Computed values

HfSnS4 [Pmn21], under 20 GPa pressure; DFT-PBE; hole mass (harmonic mean over directions): 0.259 m_e
TiAg3 [Pm-3m]; DFT-PBEsol (remark: doubtful); bulk modulus: 113 GPa
PbTi2HfO6 [P4/mmm]; DFT-HSE06; calculated band gap: 0.00 eV
LaCuSbCl [R3m]; DFT-PBE; density: 3.930 g/cm³; mean distance to the nearest neighbour: 2.479 Å; lattice constant a: 4.792 Å; lattice constant c: 22.93 Å; mean distance from the Sb site to its first shell of neighbours: 2.416 Å
ordered VS1.5Se0.5 [P-6m2], (0001) biaxial strain, ε∥ = +3%, ε⊥ = 0; DFT (LDA); magnetic moment: 0.20 μB per atom
AgCuMn2Sb2 [P-4m2], +1.5% biaxial strain in the (001) plane, other dimensions held; DFT-PBE; density of states within about 0.2 eV of the Fermi level: 0.471 states/eV per atom; largest spin moment on one atom: 3.949 μB
HfSi2O6 [C222]; DFT-PBEsol; electron effective mass: 0.57 electron masses
SnSi3O8 [C2]; MACE-MPA-0+D3(BJ) (machine-learned potential); formation energy: -2.62 eV per atom
Mo6IrPt [Pm-3], +2.25% [110]/[001] shear strain; DFT-PBE; mean distance to the nearest neighbour: 2.562 Å; shortest distance from Ir to its first shell of neighbours: 2.779 Å; longest distance from Ir to its first shell of neighbours: 2.807 Å
ordered Ta0.25Nb0.75N [Pmm2], under uniaxial strain of +3% in the [010] direction, other dimensions fixed; SCAN (remark: doubtful); hole mass (harmonic mean over directions): 0.208 m_e
double perovskite Lu2CoMnO6; PBE+U; magnetic moment: 0.60 μB per atom; vs observed: saturation moment per atom = 0.6 μB (monoclinic double perovskite, ceramic, in a saturating field, 0.5 K, pulsed-field extraction magnetometry)
ordered Ba0.5Ca0.5TiO3 [Pmm2]; DFT-r2SCAN; calculated band gap: 2.55 eV
SnNbS2Se2 [P3m1]; rev-vdW-DF2; formation energy: -0.55 eV per atom
In3GaSe4 [P3m1]; PBE+D3(BJ); electron effective mass: 0.07 electron masses
InGa2Al2As5 [I-4m2], +3% biaxial strain in the (001) plane; DFT-PBEsol; energy relative to the unstrained cell: 12.25 meV/atom; mean in-plane stress, positive in tension: 2.721 GPa
antifluorite K2PtCl6 [Fm-3m]; DFT (LDA); volume: 23.1 Å³ per atom; vs observed: volume = 25.77 Å³/atom (295 K, diffraction)
Fe2Co2PtNi [P4mm], (001) biaxial strain, ε∥ = +2.4%, ε⊥ = 0; DFT-PBE; magnetic moment: 1.68 μB per atom
H4MgO2BrCl [Cm], constrained to the H4MnO2BrCl lattice; MS2; electron effective mass: 0.41 electron masses
Fe4C [Pm-3m], on the lattice of Fe4N; DFT (LDA) (remark: doubtful); density of states within about 0.2 eV of the Fermi level: 1.405 states/eV per atom; spin polarisation near the Fermi level: 59.16 %
NiSi [F-43m]; DFT (LDA); density of states within about 0.2 eV of the Fermi level: 0.469 states/eV per atom; mean Fermi velocity: 8.595 10⁵ m/s
Mo6PtAl [P-4m2], uniaxial strain ∥ [100]: +1.5%; SevenNet-0 (machine-learned potential); energy relative to the unstrained cell: 3.879 meV/atom; uniaxial stress, positive in tension: 5.194 GPa
SnWO5 [I4mm]; HSE06@PBE; calculated smallest direct gap: 4.194 eV
FeCoPt [Imm2]; EAM (force field); volume: 12.1 Å³ per atom
Pb5C4Ge [P3m1], under 3 GPa pressure; DFT-PBEsol; density of states within about 0.2 eV of the Fermi level: 0.230 states/eV per atom
IrNiSi4 [P4/mmm]; MACE-MPA-0 (machine-learned potential); lowest optical phonon at the zone centre (negative if imaginary): 106.8 cm⁻¹
W2MoS3Se3, 2D sheet, uniaxially strained in-plane by +1.2%, normal to a shortest lattice vector; DFT-PBEsol; energy relative to the unstrained cell: 1.510 meV/atom; uniaxial stress, positive in tension: 1.515 N/m
InB3P4 [P-43m]; PET-MAD-S 1.6 (machine-learned potential) (remark: without LO-TO splitting); highest zone-center phonon: 668 cm⁻¹
cubic Cs3Sb, uniaxial strain ∥ [110]: -1%; DFT-r2SCAN; calculated band gap: 1.23 eV; vs observed: unstrained Cs3Sb (DO3, Fm-3m): band gap = 1.6 eV
TiPtPd2Si4 [Pm]; DFT-PBEsol; volume: 14.7 Å³ per atom
ZrSiTe [P4/nmm]; DFT-PBEsol (remark: doubtful); lattice constant c: 9.107 Å; vs observed: a = 3.7, c = 9.51 Å
Ti4VCN4 [R3m]; SCAN; volume: 9.4 Å³ per atom
ordered In0.8Ga0.2P0.6Sb0.4 [R3m]; vdW-DF2; calculated band gap: 0.00 eV